DFT results

| formula | space group | method | calculated largest spacing between adjacent energy levels near the Fermi level [eV] | calculated HOMO-LUMO gap [eV] | measured |
|---|---|---|---|---|---|
| orthorhombic SiP2 | Pnma | HSE06+D3(BJ) | 1.965 | 1.965 | optical gap = 2.06 eV (5.5 K, A-exciton photoluminescence) |